Computed values

We ran r2SCAN meta-GGA on the (100) surface of In2GaP3 (I-4m2) (8.1 Å film) and found that its calculated band gap is 1.43 eV.
We ran revPBE+D3(BJ) on a 2D form of In6 S1 Se3 Te2 (Cm) (1 layer) and found that its calculated band gap is 1.63 eV.
When rock-salt ZrC (Fm-3m) is calculated with optB88-vdW, the calculated band gap is 0.00 eV.
When Ge2 Si9 Sn1 (Cm) is calculated with HSE06@PBE, the calculated band gap is 0.99 eV.
When the (10-10) surface of β-Sn3N4 (P63/m) (7.6 Å film) is calculated with HSE06 hybrid DFT, the calculated band gap is 0.42 eV. In experiments on bulk Sn3N4 (Fd-3m), the band gap is 1.6 eV (powder, soft X-ray absorption and emission spectroscopy).
We ran DFT-LDA on the (010) facet of titanium iridium silicide (TiIrSi) (Pnma) (7.7 Å film) and found that its calculated band gap is 0.00 eV.
When lead molybdenum tungsten oxide (Pb2MoWO8) (I-4) is calculated with GGA-PBE, the calculated band gap is 2.90 eV.
We ran GGA-PBEsol on the Ta-Ag compound TaAg3 (I4/mmm) and found that its calculated band gap is 0.00 eV.
We ran HSE06@PBE on a 2D form of I1 Li1 O4 (I41/a) (1 layer) and found that its calculated band gap is 4.67 eV.
When the ordered AlAs0.8Sb0.2 (11-20) surface (R3m) (6.1 Å film) is calculated with HSE06 hybrid DFT (remark: doubtful: the step to a band edge, which was taken from another method's bands, may not hold here), the calculated band gap is 0.63 eV.
We ran HSEsol on a 2D form of bismuth bromide (BiBr3) and found that its calculated band gap is 3.79 eV.
When the (111) surface of K2S (Fm-3m) (4.3 Å film) is calculated with HSEsol, the calculated band gap is 2.67 eV.
When tin lead magnesium selenide (SnPb2Mg3Se6) (C2/m) is calculated with PBE0@PBE, the calculated band gap is 1.64 eV.
When C3 N1 Nb2 Ti2 (I4/mmm) is calculated with GGA-PBE, the calculated band gap is 0.00 eV.
When the (001) facet of strontium hafnium zirconium oxide (Sr2HfZrO6) (P21/c) (8.8 Å film) is calculated with GGA-PBEsol, the calculated band gap is 3.55 eV.
We ran r²SCAN+D4 on α-Al2O3 (R-3c) and found that its calculated band gap is 7.00 eV. In the lab, Al2O3 (R-3c) shows a band gap of 8.8 eV (α, direct).